{"formula": "ordered Ge0.25Si0.75", "sg": "I-42d, tetragonal", "case": "uniaxial strain ∥ [100]: +1.5%", "xc": "LC-ωPBE", "calculated bandgap [eV]": 5.09}
{"formula": "Pt3Au", "sg": "Cmmm, orthorhombic", "xc": "DFT-HSE06", "calculated bandgap [eV]": 0.00}
{"formula": "CuSn", "sg": "P2/m, monoclinic", "xc": "HISS", "calculated bandgap [eV]": 0.00}
{"formula": "Cs2TeBr6", "sg": "I4/mmm", "xc": "evGW@r2SCAN", "calculated bandgap [eV]": 4.06, "experimental value": "Cs2TeBr6 (Fm-3m): optical gap = 2.2 eV (optical)"}
{"formula": "ZrNbCSn", "sg": "P-3m1, trigonal", "xc": "DFT (LDA)", "calculated bandgap [eV]": 0.00}
{"formula": "MgCd3Zn3Se7", "sg": "R3m, rhombohedral", "xc": "DFT-HSE06", "calculated bandgap [eV]": 1.86}
{"formula": "ScSb2Se2S2Br", "sg": "C2/m, monoclinic", "case": "under uniaxial strain of +2% in the [010] direction, other dimensions fixed", "xc": "DD-r2SCANH", "calculated bandgap [eV]": 1.93}
{"formula": "RbMgN3O6", "sg": "R3, rhombohedral", "xc": "DD-r2SCANH", "calculated bandgap [eV]": 7.09}
{"formula": "PdTeO4", "sg": "C2/c, monoclinic", "xc": "optB86b-vdW", "calculated bandgap [eV]": 0.88}
{"formula": "LiFeZrSnO6", "sg": "R3, rhombohedral", "xc": "DFT-HSE06", "remark": "not the ground state", "calculated bandgap [eV]": 3.59}
{"formula": "WIr7", "sg": "Fm-3m, cubic", "xc": "DFT-HSE06", "calculated bandgap [eV]": 0.00}
{"formula": "ordered MgSe0.5Te0.5", "sg": "R-3m, rhombohedral", "case": "-0.8% equibiaxial strain in (0001)", "xc": "DFT-HSE06", "calculated bandgap [eV]": 1.08}